Computed values

formula  space group  system  measured  functional  remark  result
BaFLiTe  P4/nmm  -  -  DFT-r2SCAN  -  formation energy from the elements -2.6 eV per atom
BBeTh  P6_3/mmc  -  -  DFT-r2SCAN  -  crystallographic density D_x 8.97 g/cm^3; cohesive energy (E_coh) 5.52 eV per atom; total density of states (TDOS) at E_F 0.665 per eV per atom
Zr2H  Pn-3m  -  -  DFT-PBEsol  -  logarithmic average phonon frequency ω_log 12.0 meV; defect-free London length λ_L 52 nm; coherence length ξ of the defect-free superconductor 90 nm; superconducting gap variation over the Fermi surface 34 %; twice the first moment of the Eliashberg function α²F(ω) 276 meV²
O9P2Sn4  P2_1  -  -  r2SCAN+rVV10  -  crystallographic density D_x 4.88 g/cm^3; E_hull (compound itself excluded from the hull) 31 meV/atom; cohesive energy (E_coh) 5.03 eV per atom
BiTh2N2  I4/mmm  -  -  DFT-r2SCAN  -  formation energy from the elements -1.7 eV per atom
HfH  P42/mmc  -  -  anisotropic Eliashberg theory in PBEsol  -  superconducting critical temperature T_c (anisotropic Migdal–Eliashberg) 0.0 K
As3LaNaNi3O  P4/nmm  -  -  r2SCAN, from the Fermi surface  -  average unscreened plasma frequency 3.80 eV
KSrTa2O6  P4/mmm  -  -  r2SCAN+rVV10, from the optical spectrum  -  intraband plasma frequency 3.96 eV
AlAsO3  P-31m  -  -  r2SCAN+D4  -  volume per atom 15 Å³ per atom
KORb  P4/nmm  -  -  DFT-r2SCAN  -  formation energy from the elements -1.1 eV per atom
platinum silicide  P2_13  -  PtSi (Pnma): volume 14.95 Å³/atom (diffraction)  DFT-r2SCAN  -  volume per atom 15 Å³ per atom
KRbS  Pnma  -  -  DFT-HSE06  -  calculated smallest direct band-gap energy E_g,dir 3.41 eV
InLi2Mg2  R3m  -  -  DFT-PBEsol  -  crystallographic density D_x 2.95 g/cm^3; total density of states (TDOS) at E_F 0.28 per eV per atom
Li2PS4Tm3  P3m1  -  -  DFT-HSE06  4f levels left out  calculated smallest direct band-gap energy E_g,dir 2.51 eV
cubic STO  Pm-3m  -  refractive index 2.409 (single crystal, at 589 nm); SrTiO3 (phase not stated): size of the birefringence 0.001 (single crystal, 99% 18O-substituted, ferroelectric, approximate low-temperature maximum, zero field, rotating analyzer)  r2SCAN with independent particles and HSE06's gap, at long wavelengths  -  Δn(ω→0) in the IPA 0.000; zero-frequency IPA refractive index n(0) 2.23
BaPtRa7  I4mm  -  -  DFT-r2SCAN  -  volume per atom 65 Å³ per atom
AcBr3  P63/m  -  -  DD-r2SCANH with spin-orbit coupling  -  calculated bandgap 6.1 eV
GeSiZr  Cmcm  -  -  phonons alone in r2SCAN, at 300 K  -  electron mean free path λ at room temperature (r2SCAN) 15.2 nm
PPdTi  Pnma  -  -  DFT-r2SCAN  the magnetic order is undecided  magnetization M 0.3 μB per atom
CFN2Sc  Pmmm  -  -  DFT-HSE06  -  calculated bandgap 4.1 eV
Cs2NaAlBr6  Fm-3m  -  -  r2SCAN+U  -  magnetization M 0.0 μB per atom
Li2AgSi  F-43m  -  -  r2SCAN+rVV10  -  volume per atom 14 Å³ per atom
Ag2O4SiZn  Pc  -  -  DFT-HSE06  -  calculated smallest direct band-gap energy E_g,dir 2.34 eV
Ge2C  P42/ncm  -  -  BEEF-vdW  -  crystallographic density D_x 5.26 g/cm^3
LiAlMo2O8  P2  -  -  DFT-r2SCAN  -  magnetization M 0.0 μB per atom
Be2S3Zn  Cc  -  -  strained cells' stresses (r2SCAN)  -  longitudinal modulus used as AMSET input 164 GPa
MgPbTe4Zn2  R3m  -  -  r2SCAN with spin-orbit coupling  -  r²SCAN linear spin-splitting constant α_VBM 1.47 eV Å; valley splitting energy at the top of the valence band with the r2SCAN meta-GGA 0.000 meV
potassium tetratungstate  P6  -  -  DFT-r2SCAN  -  minimum principal converse piezoelectric coefficient d with the field along the polar axis -18.0 pC/N; highest piezoelectric coupling k² for thickness-shear vibration 20.7 %; largest thin-film transverse piezoelectric coefficient e31,f 2.66 C/m²; largest ratio of the squared effective piezoelectric coefficient e31,f to the absolute permittivity 21.0 GPa
lithium cyanamide  I4/mmm  -  -  r2SCAN, of the electrons alone  -  Δn 0.414; index of refraction 1.622
Ti2TaGe2  P4/mbm  element: Ge  -  PBEsol, harmonic  -  Ge RMS thermal displacement per Cartesian direction at 298 K from PBEsol 0.060 Å
CoCuO5Sr2  I4mm  -  -  DFT-r2SCAN  -  calculated bandgap 0.0 eV
BeF4OSn2  P-1  -  -  r2SCAN+rVV10  -  volume per atom 14 Å³ per atom